tetragonal Rh₂MnSb | r2SCAN | ρ: 10.38 g cm⁻³ | energy relative to the most stable decomposition products: 29 meV/atom | E_coh: 4.66 eV per atom | DOS(E_F): 0.32 per eV per atom
BiSb₃Te₆ (R3̄m) | r2SCAN+rVV10 | layer exfoliation energy: 20.0 meV/Å^2 | E_exf (no vdW term): 5.33 meV/Å^2
BaP₂ (P2₁/c) | r2SCAN | formation enthalpy: -1.00 eV per atom
AuInSe2 (I-42m) | r2SCAN | bulk modulus K: 23 GPa
Pd₃CuAl (Cmcm) | r2SCAN | volume per atom: 13.8 A^3/atom
Zr₁₈Mo₁₈ON₁₇ (P4mm), NM calculation | r2SCAN | ρ: 8.29 g cm⁻³ | E_coh: 6.65 eV per atom | DOS(E_F): 0.375 per eV per atom
Ga₂SiTe (I4̄2d) | r2SCAN | volume per atom: 25.8 A^3/atom
SrBeSbH (P3m1) | r2SCAN+rVV10 | magnetic moment per atom: 0.00 μ_B/atom
BiSc₄Te₃ (P6₃/mmc) | r2SCAN+rVV10 | volume per atom: 25.8 A^3/atom
(NH₄)₂C₄O₆N₈·2H₂O (P1̄) | r2SCAN+rVV10 | volume per atom: 8.9 A^3/atom; vs experimental value: volume 9.45 Å³/atom (173 K, diffraction)
4H-zinc(II) sulfide (P6₃mc) | HSE06 | calculated E_g: 3.46 eV; vs experimental value: band gap 3.85 eV (4H)
monoclinic rubidium tantalate | r2SCAN+rVV10 | ρ: 6.36 g cm⁻³ | energy relative to the most stable decomposition products: 11 meV/atom | E_coh: 6.43 eV per atom